Computed values

Formula  Symmetry  Case  Theory  Remark  Result  lab value
tetragonal zinc orthosilicate  I-42m  -  DFT-LDA  doubtful  average of the 4 shortest interatomic distances from the Zn site 1.945 Å  -
HfTi2NiSi4  Pm  -  WC  -  density of states at the Fermi level 0.568 states/eV per atom  -
monoclinic GeSi<sub>3</sub>O<sub>8</sub>  C2  biaxial ε<sub>∥</sub> = +1%, (001) plane  DFT (PBE)  -  computed direct band gap 4.624 eV  -
trigonal HgZnS<sub>2</sub>  P3m1  -  DFT-LDA  -  V/N 21.5 Å³ per atom  -
rhombohedral Fe<sub>2</sub>Co<sub>4</sub>PbSi  R-3m  -  RPBE  -  computed bandgap energy 0.00 eV  -
FeSb2O4  P42/mbc  -  DFT (PBE)  -  theoretical density 5.377 g cm⁻³; average nearest-neighbour interatomic distance 2.013 Å; cell length a 8.702 Å; lattice parameter c 5.928 Å; average of the 6 shortest interatomic distances from the Fe site 2.128 Å  density 5.53 g/cm³ (schafarzikite, single crystal), a = 8.61, c = 5.93 Å (schafarzikite)
zinc-blende aluminium nitride  -  ε_[001] = -1%, uniaxial  CHGNet 0.3.0+D3(BJ) (machine-learned potential)  -  strain energy E<sub>s</sub> 0.389 meV atom⁻¹; axial stress under uniaxial loading (tensile positive) -0.916 GPa  -
hexagonal Ta<sub>3</sub>PbS<sub>6</sub>  P6<sub>3</sub>/mcm  -  DFT-LDA  -  ΔH<sub>f</sub> -1.23 eV per atom  -
MoSn4S10  P-3m1  at 6 GPa  DFT-LDA  -  computed bandgap energy 0.00 eV  -
tetragonal Pb<sub>2</sub>CdSn<sub>3</sub>Te<sub>6</sub>  P4/mmm  ε_[110] = +1%, uniaxial  DFT (PBEsol)  -  mean transverse strain ε<sub>trans</sub> -0.043 %  -
trigonal Hf<sub>2</sub>SSe<sub>3</sub>  P-3m1  P-3m1-ordered, unlike-pair fraction 12%  PET-OMat-S+D3(BJ) (machine-learned potential)  -  ΔE vs. P3m1 order -0.402 meV atom⁻¹  -
tetragonal Ba<sub>2</sub>ZrS<sub>4</sub>  I4/mmm  -  DFT (PBE)  -  V/N 28.4 Å³ per atom  -
tetragonal Cs<sub>2</sub>Tl<sub>2</sub>BrCl<sub>5</sub>  I4mm  -  DFT (PBEsol)  -  directionally averaged hole effective mass (harmonic mean) 0.544 mₑ  -
monoclinic Ni<sub>3</sub>Sn<sub>4</sub>  C2/m  at p = 3 GPa  SevenNet-0 (machine-learned potential)  -  V/N 17.8 Å³ per atom  Ni3Sn4 (C2/m) at ambient pressure: volume 17.86 Å³/atom (diffraction)
orthorhombic In<sub>3</sub>PSb<sub>2</sub>  Imm2  -  DFT-LDA  -  lowest q = 0 optical phonon frequency ν<sub>opt</sub> (minus sign if imaginary) 41.27 cm-1  -
SiGeO4  I41md  +2% uniaxial strain along [001], other dimensions held  PET-MAD-S 1.6 (machine-learned potential)  without LO-TO splitting  maximum zone-center phonon frequency (no LO-TO splitting) 877 cm-1  -
cubic Pb<sub>3</sub>NSb  Pm-3m  -  DFT (PBE)  -  theoretical density 9.463 g cm⁻³; average nearest-neighbour interatomic distance 2.763 Å; cell length a 5.103 Å; average of the 2 shortest interatomic distances from the Pb site 2.552 Å  -
hexagonal PbMgS<sub>2</sub>  P-6m2  -  rVV10  -  V/N 29.9 Å³ per atom  -
tetragonal Fe<sub>2</sub>PtPd  P4/mmm  biaxial ε<sub>∥</sub> = -1%, (100) plane  optB86b-vdW  -  net magnetic moment μ 1.60 μB/atom  -
orthorhombic GeHf<sub>2</sub>O<sub>6</sub>  C222  biaxial ε<sub>∥</sub> = -1%, (100) plane  CHGNet 0.3.0 (machine-learned potential)  -  strain energy E<sub>s</sub> 0.759 meV atom⁻¹; ⟨σ<sub>∥</sub>⟩ (tension positive) -0.551 GPa  -
wurtzite zinc monoxide  P6<sub>3</sub>mc  ε_[11-20] = +1.5%, uniaxial  DFT (PBEsol)  -  strain energy E<sub>s</sub> 0.910 meV atom⁻¹; axial stress under uniaxial loading (tensile positive) 1.712 GPa  -
cubic Sr<sub>2</sub>ZrFeO<sub>6</sub>  Fm-3m  [110] axis strained by +1.6%, remaining dimensions unchanged  DFT (PBEsol)  -  mean density of states in a window of roughly ±0.2 eV centred on E<sub>F</sub> 0.367 states/eV per atom; spin polarization near the Fermi level -99.94 %; maximum local spin moment 1.691 μB  -
rhombohedral Hf<sub>3</sub>Zr<sub>2</sub>N<sub>5</sub>  R-3m  biaxial ε<sub>∥</sub> = -2.25%, (0001) plane  DFT (PBEsol)  -  mean density of states in a window of roughly ±0.2 eV centred on E<sub>F</sub> 0.307 states/eV per atom; strain energy E<sub>s</sub> 18.69 meV atom⁻¹; ⟨σ<sub>∥</sub>⟩ (tension positive) -11.57 GPa  -
wurtzite zinc monosulfide  -  biaxial ε<sub>∥</sub> = +1.5%, (10-10) plane  PET-MAD-S 1.6 (machine-learned potential)  -  V/N 20.0 Å³ per atom  unstrained ZnS (P63mc): volume 19.81 Å³/atom (diffraction)
trigonal HfTi<sub>2</sub>N<sub>3</sub>  P-3m1  biaxial ε<sub>∥</sub> = -1.6%, (11-20) plane  MACE-MPA-0 (machine-learned potential)  -  strain energy E<sub>s</sub> 8.477 meV atom⁻¹; ⟨σ<sub>∥</sub>⟩ (tension positive) -8.465 GPa  -
CoNiBr<sub>4</sub>  -  free-standing 2D crystal  HSE06 hybrid DFT  -  computed bandgap energy 2.84 eV  -
cubic thallium lead triiodide  Pm-3m  -  DFT (PBEsol)  -  lowest q = 0 optical phonon frequency ν<sub>opt</sub> (minus sign if imaginary) -40.46 cm-1; signed birefringence (n<sub>ε</sub> − n<sub>ω</sub>) 0.000  -
ferruccite (NaBF4)  Cmcm  +2.4% shear strain between [010] and [001]  HSE06@PBE  -  computed direct band gap 10.51 eV  -
SiV<sub>2</sub>MoO<sub>10</sub>  -  free-standing 2D crystal, +0.75% in-plane uniaxial strain perpendicular to the shortest lattice vector  PET-OMat-S (machine-learned potential)  -  strain energy E<sub>s</sub> 0.132 meV atom⁻¹; 2D uniaxial stress σ (positive in tension) 0.229 N/m  -
tetragonal Zn<sub>2</sub>SeTe  P-4m2  -  WC  -  computed bandgap energy 0.90 eV  ZnSe0.5Te0.5 (alloy, F-43m): band gap 2.3 eV
Ba₂RuSnO₆  P4/mmm, tetragonal  -  r2SCAN meta-GGA  -  mean density of states in a window of roughly ±0.2 eV centred on E<sub>F</sub> 0.194 states/eV per atom  -
orthorhombic Cs<sub>4</sub>ClBr<sub>3</sub>  Cmmm  biaxial ε<sub>∥</sub> = -1.5%, (001) plane  DFT (PBE)  -  strain energy E<sub>s</sub> 1.916 meV atom⁻¹; ⟨σ<sub>∥</sub>⟩ (tension positive) -0.493 GPa  -